SrCo₄Al₈ in No. 139 by r2SCAN => atomic volume 14.7 Å^3/atom
Ba4CaCu2V4F28 in C2 by r2SCAN+U => modulus of the copper nuclear quadrupole coupling e²Qq/h 86.3 MHz, highest Cu NQR frequency 43.8 MHz
Rb3Pu2HfTe6 in C2/m by r2SCAN+rVV10 => atomic volume 36.8 Å^3/atom
Na₃BP₂ in No. 14 by r2SCAN => modulus of rigidity (G) 10.4 GPa, modulus of elasticity 27.5 GPa, Poisson ratio (ν) 0.33, density 1.72 g/cm3, bulk modulus (K) 26.0 GPa, Ranganathan–Ostoja-Starzewski anisotropy index 1.0 [expt.: density = 1.696 g/cm³ (monoclinic, single crystal, X-ray density)]
CdZn(SCN)4 in I-4 by r2SCAN => ∂Eg/∂p -124 meV/GPa, calculated dE_g/d ln V 0.70 eV, calculated slope of the minimum direct gap vs. ln(V/V0) 1.27 eV, bulk modulus (K) 5.6 GPa
MgTlSb in No. 62 by r2SCAN+rVV10 => enthalpy of formation -0.31 eV/atom
anti-litharge CuI by r2SCAN+rVV10 => atomic volume 26.1 Å^3/atom [expt.: CuI (F-43m): volume = 29.08 Å³/atom (diffraction)]
SrIn₂Ge in No. 11 by r2SCAN => Drude plasma frequency 2.98 eV, Fermi velocity vF (rms) 6.06 ×10⁵ m/s, product of electrical resistivity ρ and carrier mean free path λ 37.1 ×10⁻¹⁶ Ω m², minimum plasma frequency 1.69 eV, Drude plasma energy (maximum over directions) 3.65 eV, ρλ along the most favorable axis 26.1 ×10⁻¹⁶ Ω m²